- alpha-cristobalite SiO2 (P41212): PBE+D3(BJ) atomic volume 13.9 Å³/atom; vs experimental value: volume = 14.27 Å³/atom (296 K, diffraction)
- GeSb2Se2Te2, sheet, +2% uniaxial strain in its plane, at right angles to a shortest lattice vector: rVV10 strain-induced change in total energy 1.976 meV atom⁻¹, uniaxial stress (tension positive) 1.453 N/m